Lu₄Te₃S₃ (Pm) / vdW-DF2 / cell volume per atom: 31.4 Å3/atom
Ge₃PO₄F₃ (P1) / SevenNet-0 (machine-learned potential) / cell volume per atom: 18.2 Å3/atom
GaIn₅P₄Sb₂ (P3m1) / PET-MAD-S 1.6 (machine-learned potential) / lowest zone-centre optic mode frequency (negative when imaginary): 27.02 cm⁻¹ / mean κ_lat (T = 300 K): 8.563 W/m-K / lattice contribution to the thermal conductivity normal to the c axis at room temperature: 9.824 W/m-K / c-axis component of the lattice thermal conductivity tensor at room temperature: 6.041 W/m-K / mean phonon thermal conductivity κ_ph at room temperature, excluding phonon-isotope scattering: 8.603 W/m-K
Na2LiInBr2Cl4 (P1) / DFT (r2SCAN) / formation energy: -1.74 eV per atom
gamma-CuTi, +1.5% (110) biaxial strain / DFT (r2SCAN) (remark: without LO-TO splitting) / highest Γ-point phonon frequency: 303 cm⁻¹
calcium aluminum phosphide (CaAl₂P₂) (R3̄m) / N12-SX / conduction-band effective mass: 0.35 m_e
intermetallic Zr₅Co (P4/mmm), +4.5% shear, axes [100] and [001] / rMS-RPBEl / average DOS within approximately ±0.2 eV of the Fermi level: 1.120 states/eV per atom
MgAs₂O₆ (C2/m) / hybrid DFT (HSE06) (remark: without LO-TO splitting) / highest Γ-point phonon frequency: 991 cm⁻¹
SnGe₂Pb₂ (Cm) / PET-MAD-S 1.6 (machine-learned potential) / isotropic shear modulus μ (Hill approximation): 18.74 GPa / Young's modulus (Voigt–Reuss–Hill average): 49.23 GPa / Poisson's ratio (Hill): 0.314 / longitudinal sound speed in the polycrystalline material: 3.144 km s⁻¹ / transverse sound velocity v_t of the polycrystalline aggregate: 1.638 km s⁻¹ / Debye temperature Θ_D from the average sound velocity: 171.4 K
yttrium oxide (YO₂) (C2/m) / DFT (r2SCAN) / isotropic shear modulus μ (Hill approximation): 51.18 GPa / Young's modulus (Voigt–Reuss–Hill average): 138.0 GPa / Poisson's ratio (Hill): 0.348 / longitudinal sound speed in the polycrystalline material: 6.504 km s⁻¹ / transverse sound velocity v_t of the polycrystalline aggregate: 3.139 km s⁻¹
CaO (calcia) (P6₃/mmc) / PET-OMAD-S (machine-learned potential) (remark: without LO-TO splitting) / highest Γ-point phonon frequency: 521 cm⁻¹ [measured: CaO (Fm-3m): highest zone-centre phonon = 295 cm⁻¹ (infrared dielectric response)]
intermetallic MgIn₂ (Cmmm) / DFT (PBEsol) / cell volume per atom: 23.5 Å3/atom
CGe3Si8 (P3m1) / DFT (r2SCAN) / average DOS within approximately ±0.4 eV of the Fermi level: 0.051 states/eV per atom
2H-silver aluminium oxide, +1.5% uniaxial strain parallel to [11̄00] / mBJ / calculated bandgap energy: 2.28 eV [measured: unstrained AgAlO2 (orthorhombic β, Pna21): band gap = 2.95 eV]
cerium tin oxide (CeSnO₄) (P4/mmm), -4.5% (001) biaxial strain / r²SCAN+D3(BJ)-ATM / cell volume per atom: 11.4 Å3/atom
intermetallic SrCaSn (F4̄3m) / OFR2 / conduction-band effective mass: 0.46 m_e
Ta4GeSi (I422), on the lattice of Hf4GeSi / r²SCAN+rVV10 / average DOS within approximately ±0.2 eV of the Fermi level: 0.554 states/eV per atom
Zr₄Ge₂CN (P3̄m1), cell parameters taken from Zr₄Sn₂CN / WC / average DOS within approximately ±0.2 eV of the Fermi level: 0.407 states/eV per atom
Ba₂GeO₄ (dibarium germanate) (I4/mmm), cell parameters taken from Ba₂SnO₄ / GW (G₀W₀@PBEsol) / calculated direct band gap: 3.900 eV
KSePS (Cc) / MACE-MPA-0 (machine-learned potential) / Γ-point frequency of the computational cell's topmost phonon branch: 479.6 cm⁻¹
intermetallic AlNiCu (P4mm) / SevenNet-0 (machine-learned potential) / lowest zone-centre optic mode frequency (negative when imaginary): 93.87 cm⁻¹
francium gallium oxide (FrGaO₂) (I4̄2d), cell parameters taken from FrInO₂ / DFT (PBEsol) / average nearest-neighbor distance: 2.319 Å / average Ga-site bond length (4 nearest neighbors): 1.912 Å
SnSTe (P-3m1) / r²SCAN+rVV10+SOC / cell volume per atom: 27.6 Å3/atom
MoMgSrBaO₆ (F4̄3m), at p = 10 GPa / DFT (PBEsol) / static dielectric constant ε_0: 23.5
scandium gold oxide (Sc₂AuO₂) (I4/mmm) / DFT (r2SCAN) / bulk resistivity at room temperature: 26.5 μΩ-cm
intermetallic LiScPd₂ (P4/mmm) / WC (remark: doubtful: the cell and its end members may not have kept one structure) / excess enthalpy over a mechanical mixture of Pm3̄m ScPd and Pm3̄m LiPd: -70.95 meV atom⁻¹
intermetallic BaCaFe (P2₁/m) / DFT (PBEsol) / formation energy: 0.28 eV per atom
thallium gallium aluminum arsenide (TlGa₂Al₃As₆) (P3m1) / hybrid DFT (HSE06) / calculated bandgap energy: 0.79 eV
AgGeP (R3m) / DFT (PBEsol) (remark: doubtful) / static dielectric constant ε_0: 14.0
intermetallic Ti₃In (Pm3̄n) / DFT (r2SCAN) / formation energy: -0.18 eV per atom
SnMoS4 (Cm) / DFT (r2SCAN) / average DOS within approximately ±0.2 eV of the Fermi level: 0.297 states/eV per atom
intermetallic HfRh₂Pt (P4/mmm) / DFT (LDA) / cell volume per atom: 14.7 Å3/atom